First-principles data

| compound | space group | system | method | remark | result | experiment |
|---|---|---|---|---|---|---|
| Fe-Ga-Al compound FeGa2Al | Cmmm, No. 65 | - | r2SCAN | - | volumetric mass density 5.98 g/cm3; E_compound − E_competing phases 0 meV per atom; cohesive energy 3.63 eV/atom | - |
| zirconium tungsten nitride (Zr2WN4) | Fd-3m, No. 227 | - | r2SCAN | - | formation energy -1.23 eV/atom | - |
| iron tin arsenide (FeSnAs) | P2_13, No. 198 | - | r2SCAN+rVV10 | - | magnetic moment per atom 0.00 μB/atom | - |
| magnesium aluminum zirconium nitride (MgAl2ZrN4) | R-3m, No. 166 | - | r2SCAN | - | formation energy -1.44 eV/atom | - |
| Mg2Ga2PN5 | Pna2_1, No. 33 | - | PET-MAD, harmonic, on a structure that the potential relaxed and DFT didn't | - | wavenumber of the lowest-lying q = 0 optical phonon computed with an ML potential (negative for an unstable mode) 81 cm-1; maximum phonon frequency at Γ from a machine-learned interatomic potential (no NAC) 965 cm-1; minimum phonon frequency over cell-doubling q-points with a machine-learned interatomic potential (negative values denote imaginary frequencies) 46 cm-1; frequency of the most unstable phonon mode with a machine-learned interatomic potential (negative, or 0 if all modes are stable) 0 cm-1; maximum phonon frequency (machine-learning potential) 971 cm-1; mean phonon frequency ⟨ω⟩ (MLIP) 471 cm-1 | - |
| Cr3SbO6 | R-3, No. 148 | - | r2SCAN+U+rVV10 | - | largest atomic magnetic moment 2.41 Bohr magnetons; magnetization 0.00 T; energy by which FM order is favored over the best competing order -62.5 meV per magnetic atom | - |
| molybdenum cobalt phosphide (Mo3CoP4) | Pm, No. 6 | - | r2SCAN+rVV10 | - | magnetic moment per atom 0.00 μB/atom | - |
| GeS | R-3m, No. 166 | - | r2SCAN+rVV10 | - | formation energy -0.27 eV/atom | GeS (orthorhombic, Pnma): formation enthalpy -69 kJ/mol |
| zinc gold oxide (Zn2Au2O3) | I4_1/amd, No. 141 | - | r2SCAN | - | formation energy -0.82 eV/atom | - |
| LiFe2O2(BO3) | Pbam, No. 55 | - | r2SCAN+U | - | volumetric mass density 4.12 g/cm3; E_compound − E_competing phases 31 meV per atom | - |
| strontium ruthenium oxide (Sr3RuO5) | Pnnm, No. 58 | - | r2SCAN | the magnetic order is undecided | largest atomic magnetic moment 1.08 Bohr magnetons; magnetization 0.18 T; absolute value of the spin polarization at E_F 100 %; energy by which FM order is favored over the best competing order 2 meV per magnetic atom | - |
| As2Se3 | C2/m, No. 12 | - | r2SCAN+rVV10 | - | atomic volume 24.2 A^3/atom | volume 23.13 Å³/atom (diffraction) |
| Ga3AlO3 | P21/c | - | r2SCAN | - | volumetric mass density 5.06 g/cm3; E_compound − E_competing phases 77 meV per atom; cohesive energy 4.81 eV/atom; density of states at the Fermi level 0.06 per eV per atom | - |
| PmP2O6Br | P4_32_12, No. 96 | - | r2SCAN | - | formation energy -2.64 eV/atom | - |
| Ca-Sn-Bi compound Ca4SnBi4 | P3m1, No. 156 | - | r2SCAN | - | volumetric mass density 6.05 g/cm3; E_compound − E_competing phases 32 meV per atom; cohesive energy 3.11 eV/atom; density of states at the Fermi level 0.07 per eV per atom | - |
| Cr6Ga3CN2 | P63/mcm | double counting: fixed, bands: pbesol, kelvin: 600 | PBEsol+DMFT at 600 K with a fixed double counting, paramagnetic | - | energy gap from paramagnetic DMFT 0.0 eV; DMFT mass renormalization 3.05; DMFT electronic specific heat coefficient per formula unit 113.8 mJ/(mol K²); long-time local moment from DMFT 1.50 Bohr magnetons; instantaneous local moment (DFT+DMFT) 2.46 Bohr magnetons | - |
| barium nickel selenide (BaNi3Se4) | P6/mmm, No. 191 | - | r2SCAN | - | magnetic moment per atom 0.00 μB/atom | - |
| gallium vanadium oxide (GaV2O4) | I-4m2, No. 119 | - | HSE06 | - | largest atomic magnetic moment 1.81 Bohr magnetons; magnetization 0.00 T | - |
| Bi2SiS5 | P2_1/c, No. 14 | - | r2SCAN+rVV10 | - | calculated minimum vertical gap between the valence and conduction bands 1.85 eV | - |
| rock-salt SrTe | - | - | the RPA on two polymorphs | - | RPA correction to ΔE relative to the starting polymorph 0.0 meV per atom; E_RPA − E_RPA(start) 0.0 meV per atom | - |
| KGd4H3Br8 | P-6m2, No. 187 | - | r2SCAN | - | volumetric mass density 4.76 g/cm3; E_compound − E_competing phases 40 meV per atom; cohesive energy 3.87 eV/atom | - |
| Co3Ge7 | Im-3m | - | r2SCAN | - | bulk elastic modulus 139 GPa | - |
| Hf-Co-Ni compound HfCoNi4 | F-43m, No. 216 | - | r2SCAN | - | formation energy -0.29 eV/atom | - |
| Ta8Sn | P-3m1 | - | r2SCAN | - | formation energy 0.00 eV/atom | - |